SevenNet-0 (machine-learned potential) gives the (11-20) surface of Cu3Ni4Co (space group P3m1) (4.9 Å film) a surface energy of 1.8 J/m². r2SCAN+SOC gives the (110) surface of YZr4Ru5 (space group P4/mmm) (6.9 Å film) a work function of 4.2 eV. HISS predicts that the (11-20) surface of 3R-CuScO2 (8.0 Å film) has a theoretical band gap of 4.0 eV. As measured, bulk CuScO2 (3-layer polytype, R-3m) has an optical gap of 3.88 eV (powder, UV-vis absorption spectra). TASK predicts that a sheet of CdI2 (space group P-3m1) (2 layers) has an electron affinity of 3.2 eV. r2SCAN+rVV10 gives a sheet of KPb2C2O6F (space group P63/mmc) (1 layer) a cleavage energy of 0.7 J/m². PET-OMAD-S (machine-learned potential) predicts that In3Ti (space group I4/mmm) has a shear modulus (Hill average) of 43.99 GPa, a Young's modulus (Hill average) of 112.0 GPa, an elastic constant C11 of 133.4 GPa, an elastic constant C12 of 80.51 GPa, an elastic constant C13 of 41.70 GPa and an elastic constant C33 of 147.0 GPa. DFT (PBEsol) gives the (0 1 0) surface of Sn2Pd4Ca3 (space group C2/m) (4.5 Å film) a surface energy of 1.0 J/m². DFT (r2SCAN) gives ZnPt3Sr2Ge4 (space group P-4m2) a lattice constant a of 4.396 Å and a lattice constant c of 10.22 Å. hybrid DFT (HSE06) predicts that the (1 0 0) surface of LiNaSeO4 (space group I-4) (13.2 Å film) has a theoretical band gap of 5.8 eV. DFT (PBEsol) predicts that the (100) surface of BaMgS2 (space group Pmmn) (12.5 Å film) has a theoretical smallest direct gap of 2.664 eV. DFT (r2SCAN) gives Al-site Si (SiAl) in Al2Mo5Ti (space group P-4m2) (1 in 8) a lattice constant a of 4.967 Å, a lattice constant c of 4.916 Å, a mean distance from the doped site to its 12 nearest neighbours of 2.747 Å and a change in volume per atom of -0.588 %. HISS predicts that the (11-20) surface of NbTa2VC4 (space group R3m) (6.2 Å film) has a work function of 4.3 eV. OFR2 gives a neutral vacant Mo site (VMo) (site 6 of 7) in ordered W0.25Mo1.75N (space group Pmm2) (24-atom cell, from the pure elements) (remark: doubtful: it includes the strain energy of another functional's geometry) a formation energy of 1.7 eV. DFT (r2SCAN) gives Fe3V (space group Fmmm) (remark: doubtful) a net magnetic moment of 1.5 μB per atom. DFT (PBEsol) predicts that CdPb4Te5 (space group Immm) has a formation energy of -0.3 eV per atom. DFT (r2SCAN) gives a neutral vacant Mn site (VMn) in Al8Mn4Ca (space group I4/mmm) (26-atom cell, from the pure elements) (remark: doubtful: it includes the strain energy of another functional's geometry) a formation energy of -0.6 eV. OFR2 gives S substituting for P in BaPdP (space group P213) (1 in 16) a density of states within about 0.4 eV of the Fermi level of 0.434 states/eV per atom. SG4 gives InAgSeTe (space group R3m) a density of states within about 0.4 eV of the Fermi level of 0.288 states/eV per atom. HISS gives the (11-20) surface of NaGeP (space group P63mc) (3.6 Å film) a theoretical band gap of 1.7 eV. DFT (r2SCAN) gives TlSe-type InKS2 a mean electron effective mass of 0.31 electron masses. HSE06+D3 gives a sheet of Bi2ScSbTe6 (space group Pm) (2 layers) a cleavage energy of 0.3 J/m². optB86b-vdW gives IrTa (space group Pmma) a density of states within about 0.4 eV of the Fermi level of 0.782 states/eV per atom. r2SCAN+D3(BJ) predicts that ZrTe2 (space group C2/m) has a density of states within about 0.4 eV of the Fermi level of 0.243 states/eV per atom. DFT (PBEsol) predicts that Mn4Fe2PbSi (space group P-4m2) (remark: doubtful) has a density of states within about 0.4 eV of the Fermi level of 0.863 states/eV per atom, a spin polarisation near the Fermi level of 47.41 % and a largest spin moment on one atom of 2.851 μB. DFT (PBEsol) predicts that ordered InP0.25As0.75 (space group Pmn21) has a formation energy of -0.2 eV per atom. DFT (PBEsol) predicts that the (110) surface of Tl2Cu2SnSe4 (space group Fmm2) (4.0 Å film) has an ionization potential of 5.1 eV. SOGGA gives NiBa2F6 (space group P-3m1) (remark: doubtful) a mean electron effective mass of 4.48 electron masses. PET-OMAD-S (machine-learned potential) predicts that a neutral vacant Ge site (VGe) (site 2 of 2) in ordered Ge0.25Si0.75 (space group P3m1) (32-atom cell, Ge-rich) has a formation energy of 3.3 eV. hybrid DFT (HSE06) gives a neutral vacant La site (VLa) in AlNi4La2P3 (space group P-4m2) (30-atom cell) a density of states within about 0.4 eV of the Fermi level of 0.403 states/eV per atom. DFT (r2SCAN) gives C-site Ge (GeC) (next to 4 Sn) in SnSi3C (space group Imm2) (1 in 10) a density of states within about 0.4 eV of the Fermi level of 0.075 states/eV per atom. r2SCAN+D3(BJ)-ATM gives the (0 0 1) surface of AgW (space group Cmme) (9.3 Å film) a density of states within about 0.2 eV of the Fermi level of 0.566 states/eV per atom. GW (G₀W₀@r2SCAN) predicts that alpha-V2Cu3O8 has a theoretical widest gap near the Fermi level of 2.522 eV and a theoretical gap between filled and empty levels of 2.522 eV. Experimentally, it has a band gap of 2.18 eV (powder, diffuse reflectance).